Task: estimate the r2SCAN result for orthorhombic ordered Sn0.4Ge0.2Si0.4 (Imm2, No. 44) (+2.4% uniaxial strain along [100], other dimensions held).
Answer: mean nearest-neighbour distance 2.535 Å, minimum first-shell coordination distance d_min of Sn 2.596 Å and maximum distance from Sn to its first-shell neighbors 2.780 Å

Task: estimate the PBE+D3(BJ) result for trigonal SnPt2S6 (P-3m1, No. 164) (remark: without LO-TO splitting).
Answer: highest-frequency Γ mode without LO–TO splitting 354 cm⁻¹

Task: estimate the PBE result for orthorhombic VNiCu (Imm2, No. 44).
Answer: ΔHf -0.1 eV per atom

Task: estimate the PBE result for monoclinic W3Ag (P2/m, No. 10).
Answer: cell volume per atom 16 Å3/atom

Q: What does GW (G₀W₀@LDA) give for oldhamite (CaS) (+1% uniaxial strain along [001])?
A: The calculated minimum direct band gap is 5.112 eV.
In the lab, unstrained CaS (NaCl structure, Fm-3m) shows a smallest direct gap of 5.34 eV (2 K, at X).

Task: estimate the PBEsol+D3(BJ)-ATM result for In2GaAlO6 (P-6m2) (remark: without LO-TO splitting).
Answer: highest-frequency Γ mode without LO–TO splitting 730 cm⁻¹

Task: estimate the rSCAN result for hexagonal MoP (P-6m2, No. 187) (at 5 GPa).
Answer: density of states N(E) averaged over approximately EF ± 0.2 eV 0.364 states/eV per atom and average vF 6.506 10⁵ m/s

Task: estimate the PBE result for orthorhombic Cu3Sn (Pmmn, No. 59) (at 3 GPa).
Answer: unit cell dimension a 4.314 Å, b lattice parameter 5.449 Å, c-axis length 4.851 Å, density 9.009 g/cm^3, mean nearest-neighbour distance 2.626 Å and minimum first-shell coordination distance d_min of Sn 2.720 Å
Measurements on Cu3Sn (Pmmn) find a = 4.32, b = 5.49, c = 4.74 Å (diffraction, on the paper's own axes). Measurements on Cu3Sn (orthorhombic Cu3Ti type, Pmmn) at ambient pressure find a density of 8.9 g/cm³.

Q: What does RPBE+U give for a two-dimensional crystal of CrOCl?
A: The E_vac − E_VBM is 7.1 eV.

Q: What does PW91 give for tetragonal ZrCu (P4/nmm, No. 129)?
A: The density of states N(E) averaged over approximately EF ± 0.2 eV is 0.592 states/eV per atom and the average vF is 4.720 10⁵ m/s.

Q: What does PBEsol give for trigonal ordered Cd0.5Zn0.5S (P3m1, No. 156) (+4.5% biaxial strain in the (11-20) plane)?
A: The cell volume per atom is 23 Å3/atom.

Q: What does RPBE give for TlNaI2 (P4/mmm)?
A: The electron band mass is 0.28 m_e.

Q: What does PET-OMat-S (machine-learned potential) give for hexagonal Ir11Ni (P-6m2, No. 187) (remark: without LO-TO splitting)?
A: The highest-frequency Γ mode without LO–TO splitting is 244 cm⁻¹.

Task: estimate the WC result for hexagonal GaC (P63/mmc, No. 194) (on the lattice of NbC).
Answer: density of states N(E) averaged over approximately EF ± 0.2 eV 0.475 states/eV per atom and average vF 6.072 10⁵ m/s

Q: What does LDA give for tetragonal Cu2AlGaS4 (I-4, No. 82) (-3% biaxial strain in the (001) plane, other dimensions held)?
A: The hole conductivity effective mass (directional harmonic mean) is 0.477 m_e.

Task: estimate the AM05 result for monoclinic ZrTiGeSi3 (C2, No. 5) (+2% biaxial strain in the (001) plane).
Answer: density of states N(E) averaged over approximately EF ± 0.2 eV 0.345 states/eV per atom